In2CdSiO6 (space group P4/mmm), at p = 16 GPa | DFT (LDA) | V/N: 10.5 Å³/atom
copper gallium oxide (CuGaO2) (space group P3m1), at p = 6 GPa | DFT (PBE) | V/N: 11.8 Å³/atom [experimental value: CuGaO2 (R-3m) at ambient pressure: volume = 11.32 Å³/atom (diffraction)]
Ta5VN6 (space group Cm) | DFT (PBEsol) | V/N: 10.9 Å³/atom
Ga3InSb3As (space group Amm2) | r2SCAN+D3(BJ)-ATM | V/N: 28.6 Å³/atom
In4SiGe3O14 (space group R-3m), -1% axial strain in the [1-100] direction | DFT (PBE) | V/N: 10.6 Å³/atom
KSbCuO3 (space group Imm2) | SevenNet-0 (machine-learned potential) | V/N: 14.1 Å³/atom
yellow indium(III) iodide, under biaxial strain of -3% in the (001) plane | rev-vdW-DF2 | V/N: 41.6 Å³/atom
fcc Ir (space group Fm-3m) | DFT (PBE) | V/N: 14.4 Å³/atom [experimental value: volume = 14.15 Å³/atom (diffraction)]